DFT results

RbSn2Br5 [I4/mcm, #140] by B3LYP → E_form -1.15 eV/atom
β1-trinickel silicide by LDA → unit-cell edge length a 3.428 angstrom [experimental value: a = 3.504 Å]
CaMg2Bi2 [P-3m1, #164] by PBEsol → volume per atom 29.5 Å³ per atom [experimental value: volume = 29.76 Å³/atom (diffraction)]
CaPtO3 [Cmcm, #63] by r2SCAN → unit-cell edge length a 3.141 angstrom, lattice parameter b 9.886 angstrom, cell parameter along the c axis 7.353 angstrom [experimental value: a = 3.126, b = 9.92, c = 7.351 Å (diffraction, on the paper's own axes)]
potassium thioantimonate (K3SbS4) [Cmc2_1, #36] by r2SCAN → volume per atom 29.4 Å³ per atom [experimental value: volume = 29.12 Å³/atom (diffraction)]
Ti2InC MAX phase by SCAN → bulk modulus B 142 GPa [experimental value: bulk modulus = 148 GPa (211 MAX phase, hexagonal, powder, 300 K, high-pressure synchrotron XRD in DAC)]
B1 zirconium mononitride by SCAN → unit-cell edge length a 4.584 angstrom [experimental value: a = 4.574 Å (cubic)]
scheelite-type barium tungstate by r2SCAN+D3 → static dielectric constant ε0 8.6 [experimental value: static permittivity = 8.4 (powder, microwave permittivity measurement)]
KAg11V4O16 [Pbca, #61] by r2SCAN → volume per atom 14.3 Å³ per atom
B1 yttrium mononitride by RPBE → volume per atom 15.1 Å³ per atom [experimental value: volume = 14.50 Å³/atom (diffraction)]
ZrAu2 [I4/mmm, #139] by PBEsol → cell parameter along the c axis 8.733 angstrom [experimental value: a = 3.544, c = 8.732 Å (MoSi2 type)]
spinel tricobalt tetroxide by PBE+U → elastic stiffness constant C33 285 GPa, elastic stiffness constant C44 103 GPa, elastic stiffness constant C66 103 GPa